Simulation summary

Calculations on InSi2 in #166 (at the lattice parameters of InGa2) with r2SCAN+SOC yield a density of states within about 0.2 eV of the Fermi level of 0.445 states/eV per atom and a mean Fermi velocity of 8.016 10⁵ m/s.
With HSE06 hybrid DFT, we obtain for Mn3Si in Fm-3m a density of states within about 0.2 eV of the Fermi level of 0.296 states/eV per atom, a spin polarisation near the Fermi level of -100 % and a largest spin moment on one atom of 1.335 μB. Experiment gives it an ordered moment of 0.2 μB (Heusler type, for Mn, Mn II site, approximate).
Calculations on Mg3VRh4 in P4/mmm with HISS yield a density of states within about 0.2 eV of the Fermi level of 0.227 states/eV per atom.
With GGA-PBEsol, we obtain for Sn6SiC in P3m1 a density of states within about 0.2 eV of the Fermi level of 0.316 states/eV per atom, a shear modulus (Hill average) of 21.10 GPa, a Young's modulus (Hill average) of 55.69 GPa, an elastic constant C11 of 72.41 GPa, an elastic constant C12 of 40.10 GPa and an elastic constant C13 of 33.02 GPa.
Calculations on C54 TiSi2 (-3.6% (001) biaxial strain) with HSE06 hybrid DFT yield a density of states within about 0.2 eV of the Fermi level of 0.285 states/eV per atom, an energy relative to the unstrained cell of 43.66 meV/atom and a mean in-plane stress, positive in tension of -15.65 GPa.
Calculations on rhombohedral LaFeO3 in #167 (external pressure of 2.5 GPa) with PBEsol+SOC yield a density of states within about 0.2 eV of the Fermi level of 0.645 states/eV per atom, a largest spin moment on one atom of 2.991 μB and a largest orbital moment on one atom, in size of 0.065 μB. When LaFeO3 (Pnma) at ambient pressure is measured, the ordered moment is 4.6 μB (for Fe).
Calculations on Mo2Ru in #67 (at the lattice parameters of Mo2Ag) with rev-vdW-DF2 yield a density of states within about 0.2 eV of the Fermi level of 1.266 states/eV per atom.
With r2SCAN+SOC, we obtain for alpha-Ta (ε_[111] = +1.2%, uniaxial) a density of states within about 0.2 eV of the Fermi level of 1.327 states/eV per atom, a mean Fermi velocity of 5.844 10⁵ m/s, a Drude plasma energy (mean over directions) of 8.630 eV, a Drude plasma energy (in the basal plane) of 8.638 eV, a Drude plasma energy (along c) of 8.614 eV and a resistivity times mean free path, ρλ (mean over directions) of 4.391 10⁻¹⁶ Ω m². When unstrained Ta (Im-3m) is measured, the plasma energy is 7.2 eV (295 K, Drude fit) and the plasma energy is 6.2 eV.
Calculations on Ca2AuAg in #123 with DFT-LDA yield a density of states within about 0.2 eV of the Fermi level of 0.645 states/eV per atom and a mean Fermi velocity of 6.573 10⁵ m/s.
With r2SCAN meta-GGA, we obtain for Si4CGe3 in #38 (external pressure of 6 GPa) a density of states within about 0.2 eV of the Fermi level of 0.055 states/eV per atom.
Calculations on Ti3Mo3Ge2Si in #189 (ε_[0001] = +1%, uniaxial) with GGA-PBEsol yield a density of states within about 0.2 eV of the Fermi level of 0.867 states/eV per atom, an energy relative to the unstrained cell of 0.996 meV/atom and a uniaxial stress, positive in tension of 2.012 GPa.
With LDA (VWN), we obtain for Mg4RhCu in #97 a density of states within about 0.2 eV of the Fermi level of 0.243 states/eV per atom.
Calculations on AgCu2SbTe4 in #121 (at the lattice parameters of AgCu2AsTe4) with r2SCAN meta-GGA yield a density of states within about 0.2 eV of the Fermi level of 0.120 states/eV per atom.
With BEEF-vdW, we obtain for Au2SnSb in #166 a density of states within about 0.2 eV of the Fermi level of 0.475 states/eV per atom and a mean Fermi velocity of 9.397 10⁵ m/s.
Calculations on MgPt5 in Cmmm with DFT-LDA yield a density of states within about 0.2 eV of the Fermi level of 0.870 states/eV per atom.
Calculations on V2Fe in #63 (at the lattice parameters of Ti2Fe) with OFR2 (remark: doubtful) yield a density of states within about 0.2 eV of the Fermi level of 0.968 states/eV per atom, a spin polarisation near the Fermi level of 35.34 % and a largest spin moment on one atom of 1.737 μB.
With HSE12, we obtain for BaAu2Ga2 in #139 (ε_[001] = +0.75%, uniaxial) a density of states within about 0.2 eV of the Fermi level of 0.428 states/eV per atom, an energy relative to the unstrained cell of 0.160 meV/atom and a uniaxial stress, positive in tension of 0.289 GPa.
Calculations on Au2AgGa in #166 with BEEF-vdW yield a density of states within about 0.2 eV of the Fermi level of 0.334 states/eV per atom and a mean Fermi velocity of 9.718 10⁵ m/s.
Calculations on Y4Ir3Pd in #123 with r2SCAN+SOC yield a density of states within about 0.2 eV of the Fermi level of 0.486 states/eV per atom.
With HSE06 hybrid DFT, we obtain for Co2AuSi2 in #127 a density of states within about 0.2 eV of the Fermi level of 0.214 states/eV per atom.
With GGA-PBEsol, we obtain for ZrRuNiZn in Pmmm a density of states within about 0.2 eV of the Fermi level of 0.200 states/eV per atom, a mean Fermi velocity of 4.528 10⁵ m/s, a shear modulus (Hill average) of 74.52 GPa, a Young's modulus (Hill average) of 196.8 GPa, a Drude plasma energy (mean over directions) of 2.916 eV and a resistivity times mean free path, ρλ (mean over directions) of 30.85 10⁻¹⁶ Ω m².
Calculations on MgLa3N in #221 with r2SCAN meta-GGA (remark: doubtful: the average over energy may be far from the value at the Fermi level itself, and can even change the other way) yield a density of states within about 0.2 eV of the Fermi level of 0.838 states/eV per atom.
With HSEsol, we obtain for ZrHfNiSi3 in Amm2 a density of states within about 0.2 eV of the Fermi level of 0.399 states/eV per atom.
Calculations on HfZrSi in #194 with r2SCAN meta-GGA yield a density of states within about 0.2 eV of the Fermi level of 0.308 states/eV per atom, a Drude plasma energy (mean over directions) of 2.473 eV, a Drude plasma energy (in the basal plane) of 1.826 eV, a Drude plasma energy (along c) of 3.417 eV, a resistivity times mean free path, ρλ (mean over directions) of 35.58 10⁻¹⁶ Ω m² and a resistivity times mean free path, ρλ (in the basal plane) of 57.24 10⁻¹⁶ Ω m².